DFT results

Crystal, Space group, System, Theory, Remark, Result, experimental value
HfZrNiS4, Cm, +2% biaxial strain in the (001) plane, HLE16, -, computed smallest direct gap 0.337 eV, -
AgCuY2Sr2Se6, "Amm2, no. 38", -, r²SCAN0, -, computed smallest direct gap 3.231 eV, -
Ag2Sr2AsPO8, "Amm2, no. 38", "+2% [010] uniaxial strain, lateral dimensions fixed", DD-RSH-CAM, -, computed smallest direct gap 6.242 eV, -
RhMnTiGe, "F-43m, no. 216", "+1.6% biaxial strain in (001), no Poisson relaxation", HISS, -, "computed smallest direct gap 1.997 eV; energy relative to the unstrained cell 10.93 meV/atom; mean in-plane stress, positive in tension 8.148 GPa", -
Zn4CdSe2Te3, "R3m, no. 160", -, DFT-HSE06, -, computed smallest direct gap 1.115 eV, -
BeLiAs, "P4/nmm, no. 129", -, GW (G0W0@PBE), -, computed smallest direct gap 1.984 eV, -
Ba2Lu2Ag2SeS5, Cm, -, DFT-HSE06, -, computed smallest direct gap 2.022 eV, -
Al4P2AsSb, "P-4m2, no. 115", -, sX-LDA, -, computed smallest direct gap 1.181 eV, -
SrLiNaBr4, "Cm, no. 8", -, DFT-PBEsol, -, computed smallest direct gap 4.183 eV, -
Se, "P3121, no. 152", +0.75% [11-20]/[0001] shear strain, vdW-DF2, -, computed smallest direct gap 0.723 eV, unstrained Se (P3221): smallest direct gap = 1.95 eV (at an unstated temperature)
SiSb2Se4, "R-3m, no. 166", same cell size and shape as SiSb2Te4, DFT-HSE06, "doubtful: a control may not isolate what it is meant to, or may not be quite as described", computed smallest direct gap 1.049 eV, -
chalcopyrite AlAgS2, -, -, GLLB-SC, -, computed smallest direct gap 3.766 eV, "band gap = 3.19 eV (single crystal, 300 K, thermoreflectance)"
InRaO6I, "P312, no. 149", same cell size and shape as RaAlO6I, DFT-r2SCAN, -, computed smallest direct gap 3.530 eV, -
Rb2CdGeSe4, I-42m, -, B1WC, -, computed smallest direct gap 2.936 eV, -
BaCu2Se2, P-3m1, on the lattice of SrCu2Se2, GAM, -, computed smallest direct gap 0.882 eV, unstrained BaCu2Se2 (Pnma): band gap = 1.63 eV (diffuse reflectance)
Ba2InO3Br, P4/nmm, "+2% biaxial strain in the (001) plane, other dimensions held", GW (G0W0@HSE06), -, computed smallest direct gap 4.105 eV, -